Simulation summary

GW (G₀W₀@PBEsol) gives AlInGa₂S₆ in #146 (+1.5% uniaxial strain along [11-20]) a theoretical direct gap E_g,dir of 2.094 eV.

PET-MAD-S 1.6 (machine-learned potential) gives tungsten mononitride in #186 (-3.6% biaxial strain in the (0001) plane) an energy relative to the unstrained structure of 20.16 meV per atom and a mean in-plane normal stress in the tension-positive convention of -9.199 GPa.

PET-OMat-S (machine-learned potential) gives zinc chromite in #141 (remark: doubtful) a min. optical phonon freq. at Γ (imag. as negative) of 176.8 cm-1.

MACE-MPA-0 (machine-learned potential) gives HfWO₄ in #12 (remark: doubtful: it relaxed to a cell whose proportions differ from the given one's by over 8%) a min. optical phonon freq. at Γ (imag. as negative) of 56.88 cm-1.

EAM (force field) gives L10 titanium monoaluminide a G_VRH of 22.52 GPa, a Young's modulus (Voigt–Reuss–Hill average) of 61.02 GPa, a C11 of 137.4 GPa, a C12 of 42.43 GPa, a C13 of 55.76 GPa and a C33 of 72.69 GPa. As measured, TiAl (L1_0 (gamma), P4/mmm) has a Young's modulus of 174.1 GPa (polycrystal, 298 K, single-phase, composition off-stoichiometric, electropolished, tensile test). As measured, TiAl (γ, P4/mmm) has a shear modulus of 75.7 GPa (298 K).

LDA+U predicts that Cu₂InAlO₄ in #10 (remark: doubtful) has a hole conductivity effective mass (directional harmonic mean) of 2.678 m0.

PW91 predicts that BaCaF4 in P4/mmm (+1% biaxial strain in the (001) plane) has a theoretical band gap of 6.31 eV.

GGA-PBE gives LaNiBN in P4/nmm (+2.4% biaxial strain in the (110) plane, other dimensions held) a near-Fermi-level density of states (DOS, window half-width ≈ 0.2 eV) of 0.458 states/eV per atom.

rev-vdW-DF2 predicts that Ge₂S₃Se in #156 has a mass per unit volume of 4.302 g cm⁻³, an average distance from each atom to its closest neighbor of 2.461 angstrom, a cell length a of 3.475 angstrom, a cell parameter along the c axis of 11.83 angstrom and an average distance from the Ge site to its 6 nearest neighbors of 2.470 angstrom.

WC gives MnFe₃N in #221 (-3% uniaxial strain along [110], other dimensions held) a theoretical band gap of 0.00 eV.

HSE06@PBE predicts that Mo2S3Se in Pmn21 has a theoretical direct gap E_g,dir of 1.651 eV.

PET-OMat-S (machine-learned potential) predicts that Mo5Si3 in P63/mcm has a formation enthalpy of -0.28 eV/atom. Measurements on Mo5Si3 (I4/mcm) find a formation enthalpy of -285 kJ/mol (298 K).

GGA-PBEsol gives an isolated sheet of VFeBr₆ a work function of 5.83 eV.

PBE+D3(BJ) predicts that HfZrS2TeSe in Pm (-3.6% biaxial strain in the (001) plane) has a cell length a of 6.177 angstrom, a length of lattice vector b of 3.580 angstrom, a cell parameter along the c axis of 12.63 angstrom, a mass per unit volume of 6.429 g cm⁻³, an average distance from each atom to its closest neighbor of 2.591 angstrom and a shortest S–X distance (X in the first shell) of 2.490 angstrom.

PET-MAD-S 1.6 (machine-learned potential) gives VZrTi₂Si₈ in #38 a formation enthalpy of -0.49 eV/atom.

GGA-PBE predicts that Al₂AsSb in #160 (-1.6% biaxial strain in the (0001) plane) has a min. optical phonon freq. at Γ (imag. as negative) of 58.78 cm-1.

SCAN predicts that Ni₂P₂S₃Se₃ in #146 has a magnetic moment per atom of 0.00 μ_B/atom.

HSE06@PBE gives hafnium zirconate in #115 (+3% uniaxial strain along [110]) a theoretical direct gap E_g,dir of 6.091 eV.

r2SCAN+rVV10 gives Ge3C in Pmn21 (remark: doubtful: it includes the strain energy of another functional's geometry) a formation enthalpy of 0.41 eV/atom.

GGA-PBEsol gives Zn₂GeSiN₄ in #7 (-2.4% uniaxial strain along [001]) a volume per atom of 10.7 Å³ per atom.

GGA-PBEsol predicts that In₃Ga₂Sb₅ in #160 (-2% biaxial strain in the (0001) plane) has a volume per atom of 31.3 Å³ per atom.

GGA-PBEsol gives Sc₃RuIr₂P₃ in #38 (-2% biaxial strain in the (010) plane) a longest P–neighbour distance in the first coordination sphere of 2.679 angstrom and a (010) out-of-plane strain of 1.505 %.

PBE+D3(BJ) predicts that Zn3S2Se in P3m1 has a theoretical band gap of 1.62 eV.

GGA-PBEsol predicts that Tl2Cu2SnS4 in Ibam has a volume per atom of 21.9 Å³ per atom. Experiment gives it a volume of 22.58 Å³/atom (175 K, diffraction).